First-principles data

hexagonal YMn6Ge6 in P6/mmm
functional: DFT-r2SCAN
magnetic moment per atom: 0.0 μ_B/atom

rhombohedral BiFeO3 in R3c, neutral O vacancy, O-rich
functional: DFT-r2SCAN
defect formation energy: 3.9 eV

trigonal SrRu2O6 in P-31m
functional: r2SCAN (on a learned potential's structures, which DFT didn't relax again where its forces were small, with any size correction from that potential's own relaxations)
remark: here with no correction for the supercell's size
E_m(V_O) along the lowest-barrier path: 0.92 eV

monoclinic Ti5NbO12 in C2/m
functional: DFT-r2SCAN
theoretical VBM–CBM gap: 0.0 eV

monoclinic Cd2ZnTe3 in Cc
functional: DFT-HSE06
theoretical VBM–CBM gap: 1.8 eV

rhombohedral Pd7WSe16 in R-3
functional: r2SCAN+rVV10
bulk modulus B_0: 101 GPa

monoclinic Cu2InAlTe2Se2 in C2
functional: r2SCAN+rVV10
magnetic moment per atom: 0.0 μ_B/atom

monoclinic Cd2Si2AsP3 in C2, V_Cd^0
functional: r2SCAN+rVV10
remark: unsure
M_tot(with vacancy) − M_tot(pristine): 0.00 μB

A15 Zr3Au
functional: DFT-r2SCAN
modulus of rigidity (G): 56 GPa
Young's modulus: 146 GPa

triclinic K16Na16(TeSeO2)(TeO3)15 in P1
functional: DFT-r2SCAN
formation enthalpy: -1.6 eV atom⁻¹

monoclinic SrGeSe2 in P2_1/c
functional: r2SCAN+rVV10
V/N: 27 Å³ per atom

monoclinic Ag8MnGa7O16 in C2/m
functional: DFT-r2SCAN
remark: the magnetic order is undecided
maximum magnetic moment on an individual atom: 3.32 μB
saturation magnetic polarisation J_s: 0.12 T
abs((N_↑ − N_↓)/(N_↑ + N_↓)) at E_F: 62 %
E(lowest non-FM order) − E(FM): 0.0 meV per magnetic atom

hexagonal BaAu5 in P6/mmm
functional: r2SCAN+rVV10
V/N: 22 Å³ per atom
lab value: volume 21.23 Å³/atom (diffraction)

monoclinic Ba2Mn2As2O in C2/m
functional: DFT-r2SCAN
formation enthalpy: -1.5 eV atom⁻¹

cubic HfMnFe4 in F-43m
functional: DFT-r2SCAN
magnetic moment per atom: 1.9 μ_B/atom

triclinic Ag4Ta7(PF6)F42(101) slab in P1
functional: r2SCAN+D4
surface formation energy: 0.2 J/m²